r²SCAN predicts that rock-salt strontia (space group Fm-3m, cubic) has an average volume per atom of 17.2 Å3/atom. As measured, it has a volume of 17.01 Å³/atom (diffraction).
the study of adsorption in HSE06+D4 (starting from r2SCAN's structures) gives the (31-1) facet of monoclinic Hf2Cr2C3 (space group C2/m, monoclinic) an O adsorption energy (HSE06+D4) of -2.50 eV.
r²SCAN predicts that monoclinic Cu2GeTeS2 (space group Cc, monoclinic) has a bulk modulus of 71 GPa.
HSEsol predicts that Ca7TiSn4Se16 (space group C2/m) has a ΔE_f of -1.36 eV atom⁻¹.
a learned potential, on slabs that it relaxed and DFT didn't gives orthorhombic TaMoTe4 (space group Pmn21, orthorhombic) an average surface energy of the equilibrium crystal shape from slabs relaxed with a machine-learned potential rather than DFT of 0.44 J m-2, an area fraction of the dominant facet family in the Wulff shape (MLIP-relaxed slabs, no DFT relaxation) of 58 %, a Wulff shape flatness (MLIP-relaxed slabs, no DFT relaxation) of 3.186, an elongation of the Wulff polyhedron based on surface slabs relaxed by a machine-learned force field instead of DFT of 1.09 and an ECS sphericity from MLFF-relaxed slabs without DFT relaxation of 0.74.
r2SCAN+rVV10 predicts that monoclinic Sr3Ga2P4 (space group C2/c, monoclinic) has an average volume per atom of 24.6 Å3/atom.
r²SCAN gives rhombohedral Mn6Fe7 (space group R-3m, rhombohedral) a highest magnetic moment on any atom of 3.80 μB, a magnetization of 0.00 T and an absolute value of the spin polarization at E_F of 0.00 %.
GGA-PBEsol gives triclinic Ba7AlTa16O48 (space group P1, triclinic) (remark: the magnetic order is undecided) a highest magnetic moment on any atom of 0.16 μB and a magnetization of 0.01 T.
r²SCAN gives the (21-34) facet of rhombohedral Sc3AlO6 (space group R-3, rhombohedral) a surface energy of 1.51 J m-2.
RPBE gives the (11-3) facet of monoclinic ZrNi3Si2 (space group C2/m, monoclinic) a RPBE adsorption energy of OH of -0.89 eV, a chlorine adsorption energy calculated with the RPBE functional of -1.50 eV and a difference in adsorption energy (Cl minus OH) calculated with the RPBE functional of -0.607 eV.
HSE gives monoclinic Sr2Ca(BO3)2 (space group C2/c, monoclinic) a calculated smallest direct band-gap energy E_g,dir of 6.32 eV, a calculated E_g (with SOC) of 6.32 eV, a density of 3.84 g/cc and an energy relative to competing phases of 0 meV/atom.
r²SCAN gives thortveitite-type indium germanate a density of 5.65 g/cc, an energy relative to competing phases of 12 meV/atom and a cohesive energy of 4.75 eV atom⁻¹.
r²SCAN gives Sr3Ag4Sn4 (space group Immm) an average volume per atom of 27.8 Å3/atom.
revTPSS predicts that hexagonal LaPd2Pt3 (space group P6/mmm, hexagonal) has an average volume per atom of 18.1 Å3/atom.
r2SCAN+rVV10 predicts that the (001) facet of orthorhombic CaNb2O4 (space group Pbcm, orthorhombic) has a semi-local DFT ionization potential (IP) of 3.62 eV and a semilocal EA of 2.11 eV.
revTPSS gives orthorhombic CrAl6 (space group Cmcm, orthorhombic) (remark: the magnetic order is undecided) a magnetic moment per atom of 0.09 μB per atom.
the study of a defect (r2SCAN, along one configuration coordinate) predicts that a carbon-on-phosphorus substitution in monoclinic LaP7 (space group P21/c, monoclinic) has a full width at half-maximum (FWHM) of the defect-related PL band at 300 K of 0.27 eV and a HR factor of the defect of 5.4.
r²SCAN predicts that CrB-type strontium monosilicide (space group Cmcm, orthorhombic) has a ΔE_f of -0.55 eV atom⁻¹. Experiment gives SrSi (Cmcm) a formation enthalpy of -103.4 kJ/mol, or -0.5358 eV/atom (powder, 298 K, Knudsen effusion mass spectrometry and weight loss).
r2SCAN+U predicts that monoclinic MgVSi2O6 (space group C2/c, monoclinic) has a ΔE_f of -2.94 eV atom⁻¹.
r²SCAN gives rhombohedral Hf2ZrC2 (space group R-3m, rhombohedral) a bulk modulus of 164 GPa.
r²SCAN predicts that hexagonal InGa2N3 (space group P63mc, hexagonal) has a bulk modulus of 170 GPa.
r²SCAN gives ScMoSi (space group P-62m) (remark: the magnetic order is undecided) a highest magnetic moment on any atom of 0.56 μB, a magnetization of 0.17 T, an absolute value of the spin polarization at E_F of 27 % and a magnetic energy difference ΔE = E_other − E_FM (lowest-energy other order) of 3 meV per magnetic atom.
GGA-PBEsol gives monoclinic cadmium tetraphosphide (CdP4) (space group P21/c, monoclinic) a modulus of rigidity of 30 GPa and an E-modulus of 77 GPa.
r2SCAN+rVV10 predicts that monoclinic ZnInGeAs3 (space group Cm, monoclinic) has a bulk modulus of 67 GPa.